Calculated properties

N2 Nb1 S1 Y1 (P-6m2, hexagonal), +1% uniaxial strain along [0001], other dimensions held
functional: DFT (PBEsol)
remark: without LO-TO splitting
highest zone-center phonon: 797 cm-1

strontium monoxide, free-standing 2D crystal
functional: HSE06@PBE
ionization potential: 4.54 eV

Sn2GeSiO8 (I-4), +1.5% biaxial strain in the (100) plane, other dimensions held
functional: DFT (PBEsol)
calculated band gap: 1.29 eV

In2GaAlO6 (P-6m2)
functional: SevenNet-l3i5+D3(BJ) (machine-learned potential)
volume: 11.4 Å³/atom

InGa3PAs3 (Pm), -0.75% uniaxial strain along [010]
functional: AM05
volume: 23.9 Å³/atom

Ge1 O2 Zn1 (Cmc2₁, orthorhombic)
functional: mBJ
electron effective mass: 0.40 m_e

Ga1 In1 S1 Se1 (P3m1, trigonal)
functional: r2SCAN+D4
volume: 25.5 Å³/atom

Ag-In-Sn compound Ag₂InSn (Cmmm, orthorhombic), +2% biaxial strain in the (010) plane
functional: PW91
volume: 22.3 Å³/atom

Bi2Te3-type indium sesquitelluride
functional: PBE+D3(BJ)
density of states at the Fermi level: 0.239 states/eV per atom

Ge1 O4 Zr1 (P2₁/m, monoclinic), -2% uniaxial strain along [010]
functional: DFT (PBE)
remark: doubtful
electron effective mass: 1.23 m_e

gold (Fm-3m, cubic)
functional: DFT (PBE)
volume: 18.1 Å³/atom
experimental value: volume = 16.88 Å³/atom (293 K, diffraction)

CuAlO2 (Pna21)
functional: rigid-ion Morse (force field)
remark: doubtful: it relaxed to a cell whose proportions differ from the given one's by over 8%; without LO-TO splitting
highest zone-center phonon: 832 cm-1
experimental value: CuAlO2 (delafossite, R-3m): highest zone-centre phonon = 767 cm⁻¹ (powder, Raman spectroscopy)

Al1 As2 Ga2 Sb1 (P3m1, trigonal)
functional: DFT (PBEsol)
elastic constant C44: 30.96 GPa
Poisson's ratio (Hill average): 0.268
longitudinal speed of sound in a polycrystal: 4.655 km/s

In4YSc3N8 (P3m1), -3% biaxial strain in the (11-20) plane, other dimensions held
functional: r2SCAN meta-GGA
electron effective mass: 0.24 m_e

In₃GaO₆ (indium gallium oxide) (R3, rhombohedral)
functional: DFT-LDA
calculated band gap: 1.01 eV

Br2 Fe2 O5 Sr3 (I4/mmm, tetragonal), +2.25% uniaxial strain along [001], other dimensions held
functional: DFT-LDA
density of states within about 0.4 eV of the Fermi level: 0.357 states/eV per atom
spin polarisation near the Fermi level: -25.90 %
largest spin moment on one atom: 3.204 μB
experimental value: unstrained Br2 Fe2 O5 Sr3 (I4/mmm): ordered moment = 4.08 μB (for Fe, 4 K, neutron powder diffraction)

B2 Ca1 O6 Pt1 (R-3, rhombohedral), +1.5% biaxial strain in the (10-10) plane
functional: DFT (PBE)
lattice constant c: 16.46 Å
density: 5.239 g/cm³
mean distance to the nearest neighbour: 1.554 Å
shortest distance from Ca to its first shell of neighbours: 2.398 Å
longest distance from Ca to its first shell of neighbours: 2.419 Å
strain normal to the (10-10) plane: -1.131 %

SnBeSe₂ (tin beryllium selenide) (R-3m, rhombohedral)
functional: MACE-MPA-0 (machine-learned potential)
volume: 20.4 Å³/atom

Ga₃AlSb₄ (gallium aluminum antimonide) (Pmm2, orthorhombic), -0.75% uniaxial strain along [010]
functional: DFT (PBEsol)
energy relative to the unstrained cell: 0.463 meV/atom
uniaxial stress, positive in tension: -0.630 GPa

Ir-Bi compound IrBi₂ (P2₁/c, monoclinic)
functional: DFT (PBE)
volume: 26.1 Å³/atom

Ag1 Cu3 O1 S1 (R3m, rhombohedral)
functional: DFT (PBE)
formation energy: -0.25 eV/atom

NiPd₅Br₂ (nickel palladium bromide), free-standing 2D crystal
functional: DFT (PBE)
work function: 4.84 eV

SrCaTi₂O₆ (strontium calcium titanium oxide) (Cmcm, orthorhombic)
functional: DFT (PBE)
lattice constant a: 7.780 Å
lattice constant b: 7.791 Å
lattice constant c: 7.806 Å
density: 4.484 g/cm³
mean distance to the nearest neighbour: 2.079 Å

Ta2NbC3 (I4/mmm)
functional: DFT-LDA
remark: doubtful: it includes the strain energy of another functional's geometry
formation energy: -0.68 eV/atom

Ge1 Se1 Sn1 Te1 (R3m, rhombohedral), +3% biaxial strain in the (0001) plane, other dimensions held
functional: DFT (PBEsol)
mean distance to the nearest neighbour: 2.884 Å
shortest distance from Ge to its first shell of neighbours: 2.889 Å
longest distance from Ge to its first shell of neighbours: 3.071 Å

tungsten(IV) sulfide (P6₃/mmc, hexagonal), -2.4% biaxial strain in the (0001) plane
functional: PBE+D3(BJ)
lattice constant a: 3.078 Å
lattice constant c: 12.23 Å
density: 8.208 g/cm³
mean distance to the nearest neighbour: 2.393 Å
shortest distance from S to its first shell of neighbours: 2.393 Å
longest distance from S to its first shell of neighbours: 2.393 Å
experimental value: unstrained WS2 (C7, P63/mmc): a = 3.16, c = 12.3 Å; unstrained WS2 (P63/mmc): density = 7.6 g/cm³

Sc₄InAlN₆ (scandium indium aluminum nitride) (Cm, monoclinic)
functional: vdW-DF2
remark: doubtful: it includes the strain energy of another functional's geometry
formation energy: -1.56 eV/atom

BaAgFeAs2 (F222)
functional: r2SCAN meta-GGA
remark: doubtful: it includes the strain energy of another functional's geometry
formation energy: -0.57 eV/atom

diamond-cubic Ge (Fd-3m)
functional: DFT-LDA
remark: without LO-TO splitting
highest zone-center phonon: 296 cm-1
experimental value: highest zone-centre phonon = 300 cm⁻¹ (at room temperature, by Raman spectroscopy, on intrinsic Ge)

Na2O (Fm-3m), +1.6% biaxial strain in the (110) plane
functional: PET-OMat-S (machine-learned potential)
volume: 14.9 Å³/atom
experimental value: unstrained Na2O (Fm-3m): volume = 14.25 Å³/atom (diffraction)

Sr₂HfNbO₆ (strontium hafnium niobium oxide) (I4/m, tetragonal)
functional: r2SCAN meta-GGA
density of states within about 0.2 eV of the Fermi level: 0.255 states/eV per atom

Cd2 S1 Te1 (P3m1, trigonal)
functional: HSE06 hybrid DFT
calculated band gap: 0.84 eV